Simulation summary

At the DFT (r2SCAN) level, Te substituting for S in InS (space group Pnnm) (1 in 16) shows an a-axis length of 4.758 angstrom, a lattice parameter b of 10.73 angstrom, a length of lattice vector c of 3.993 angstrom, a mean distance between the dopant and its 3 nearest neighbours of 2.819 angstrom and a volumetric strain based on volume per atom of 2.611 %.
According to DFT (r2SCAN), a Ge-on-P substitution (4-fold site) in Cd4CsP3 (space group P4/mmm) (1 in every 12 substituted) has an a-axis length of 4.433 angstrom, a length of lattice vector c of 10.79 angstrom, a mean distance between the dopant and its 4 nearest neighbours of 2.715 angstrom and a volumetric strain based on volume per atom of 0.529 %.
At the DFT (r2SCAN) level, a Se-on-S substitution (site 1 of 3) in CdCu2SiS4 (space group Pmn21) (1 in every 16 substituted) shows an a-axis length of 7.628 angstrom, a lattice parameter b of 6.480 angstrom, a length of lattice vector c of 6.252 angstrom, a mean distance between the dopant and its 4 nearest neighbours of 2.445 angstrom and a volumetric strain based on volume per atom of 1.067 %.
According to DFT (r2SCAN), a Se-on-P substitution in SnZn2SiP4 (space group I-4) (1 in every 16 substituted) has an a-axis length of 5.532 angstrom, a length of lattice vector c of 10.96 angstrom, a mean distance between the dopant and its 4 nearest neighbours of 2.557 angstrom and a volumetric strain based on volume per atom of 1.279 %.
At the DFT (r2SCAN) level, an As-on-N substitution (site 2 of 4) in AlIn2N3 (space group R3) (1 in every 24 substituted) shows an a-axis length of 5.906 angstrom, a length of lattice vector c of 16.80 angstrom, a mean distance between the dopant and its 4 nearest neighbours of 2.405 angstrom and a volumetric strain based on volume per atom of 2.916 %.
According to DFT (r2SCAN), Ge9Si2C (space group P3m1) has an a-axis length of 3.855 angstrom and a length of lattice vector c of 19.13 angstrom.
At the DFT (r2SCAN) level, an Ag-on-Ge substitution in stannite-type HgCu2GeS4 (1 in every 5 substituted) shows an a-axis length of 5.490 angstrom, a length of lattice vector c of 10.65 angstrom, a mean distance between the dopant and its 4 nearest neighbours of 2.452 angstrom and a volumetric strain based on volume per atom of 0.878 %.
At the DFT (r2SCAN) level, a Si-on-Sn substitution in A15 SnMo3 (1 in every 8 substituted) shows an a-axis length of 5.069 angstrom, a mean distance between the dopant and its 12 nearest neighbours of 2.756 angstrom and a volumetric strain based on volume per atom of -1.412 %.
According to DFT (r2SCAN), potassium sulphite (space group P-3m1) has an a-axis length of 5.941 angstrom and a length of lattice vector c of 6.964 angstrom. Experimentally, K2SO3 (P-3m1) has a = 5.915, c = 6.968 Å.
At the DFT (r2SCAN) level, Al substituting for Fe in Ba3Fe2SnO9 (space group P4/mmm) (1 in 4) shows an a-axis length of 4.017 angstrom, a length of lattice vector c of 11.87 angstrom, a mean distance between the dopant and its 6 nearest neighbours of 2.015 angstrom and a volumetric strain based on volume per atom of -1.054 %.
According to DFT (r2SCAN), Zn6MgSe7 (space group R3m) has an a-axis length of 4.029 angstrom and a length of lattice vector c of 69.33 angstrom.
At the DFT (r2SCAN) level, an Ir-on-Pt substitution in ZnNiPt2 (space group I4/mmm) (1 in every 16 substituted) shows an a-axis length of 3.929 angstrom, a length of lattice vector c of 7.076 angstrom, a mean distance between the dopant and its 12 nearest neighbours of 2.672 angstrom and a volumetric strain based on volume per atom of -0.103 %.
At the DFT (r2SCAN) level, Au2Yb (space group I4/mmm) shows an a-axis length of 3.714 angstrom and a length of lattice vector c of 9.062 angstrom. In the lab, it shows a = 3.63, c = 8.891 Å (diffraction).
At the DFT (r2SCAN) level, As substituting for Sn (site 2 of 2) in Ca9Sn3O2 (space group P-3m1) (1 in 6) shows an a-axis length of 6.865 angstrom, a length of lattice vector c of 8.417 angstrom, a mean distance between the dopant and its 12 nearest neighbours of 3.434 angstrom and a volumetric strain based on volume per atom of -1.502 %.
According to DFT (r2SCAN), a Ru-on-Fe substitution in L12 Fe3Ge (1 in every 24 substituted) has an a-axis length of 3.674 angstrom, a mean distance between the dopant and its 12 nearest neighbours of 2.625 angstrom and a volumetric strain based on volume per atom of 0.683 %.
At the DFT (r2SCAN) level, a Hf-on-Ni substitution in 2H-barium nickelate (1 in every 6 substituted) shows an a-axis length of 5.712 angstrom, a length of lattice vector c of 4.885 angstrom, a mean distance between the dopant and its 6 nearest neighbours of 2.070 angstrom and a volumetric strain based on volume per atom of 4.498 %.
According to DFT (r2SCAN), Ta3Sn (space group Pm-3n) has an a-axis length of 5.294 angstrom. Experimentally, it has a = 5.278 Å (X-ray diffraction).
According to DFT-PBEsol, AlCo4Ni3 (space group P4/mmm) has an a-axis length of 3.447 angstrom, a length of lattice vector c of 7.189 angstrom, a mass density of 8.529 g/cc, an average distance from each atom to its closest neighbor of 2.438 angstrom and a mean interatomic distance between aluminum and its 12 nearest neighbouring atoms of 2.499 angstrom.
At the DFT (r2SCAN) level, a Li-on-Zn substitution in ZnCd3S4 (space group R3m) (1 in every 4 substituted) shows an a-axis length of 4.061 angstrom, a length of lattice vector c of 40.17 angstrom, a mean distance between the dopant and its 4 nearest neighbours of 2.472 angstrom and a volumetric strain based on volume per atom of 0.112 %.
At the DFT (r2SCAN) level, a Ge-on-Tl substitution in TlSr2SbO6 (space group R-3) (1 in every 4 substituted) shows an a-axis length of 5.799 angstrom, a length of lattice vector c of 14.09 angstrom, a mean distance between the dopant and its 6 nearest neighbours of 1.973 angstrom and a volumetric strain based on volume per atom of -2.582 %.
According to DFT (r2SCAN), a Pb-on-In substitution in AlInSc4N6 (space group Pmm2) (1 in every 4 substituted) has an a-axis length of 3.154 angstrom, a lattice parameter b of 4.516 angstrom, a length of lattice vector c of 9.441 angstrom, a mean distance between the dopant and its 6 nearest neighbours of 2.273 angstrom and a volumetric strain based on volume per atom of 0.758 %.
According to hybrid DFT (HSE06), thallium astatide (space group Fm-3m) has an a-axis length of 7.210 angstrom, a mass density of 7.344 g/cc, an average distance from each atom to its closest neighbor of 3.605 angstrom and a closest atom–atom distance of 3.605 angstrom.
According to r²SCAN+D3(BJ), V3TaO10 (space group P-4m2) has an a-axis length of 6.600 angstrom.
At the DFT (r2SCAN) level, a Te-on-Br substitution in TlLi2SbBr6 (space group R-3) (1 in every 18 substituted) shows an a-axis length of 6.988 angstrom, a length of lattice vector c of 23.83 angstrom, a mean distance between the dopant and its 3 nearest neighbours of 3.118 angstrom and a volumetric strain based on volume per atom of 0.678 %.